## orthorhombic Dy3Ni2Si2 (Pbcm)
DFT (PBE) results
a-axis lattice constant: 5.501 Å
b: 7.718 Å
unit-cell edge length c: 12.46 Å

## orthorhombic BaCuF4 (Cmc2_1), -2% uniaxial strain along [001]
DFT (PBEsol) results
a-axis lattice constant: 4.361 Å
b: 14.01 Å
unit-cell edge length c: 5.480 Å
ρ: 5.494 g/cm3
average nearest-neighbour interatomic distance: 2.084 Å
distance from copper to the closest atom in its first coordination shell: 1.918 Å
experiment: BaCuF4 (Cmc21): a = 4.476, b = 13.972, c = 5.551 Å (on the paper's own axes)

## tetragonal Sr2TiSnO6 (P4/mmm), at 4 GPa
DFT (PBEsol) results
a-axis lattice constant: 3.959 Å
unit-cell edge length c: 7.885 Å
ρ: 5.882 g/cm3
average nearest-neighbour interatomic distance: 2.108 Å
distance from tin to the closest atom in its first coordination shell: 1.980 Å
longest Sn bond length in the first coordination shell: 2.041 Å

## tetragonal La4Mn3O10 (I4/mmm)
PBE+U results
a-axis lattice constant: 3.969 Å
unit-cell edge length c: 28.59 Å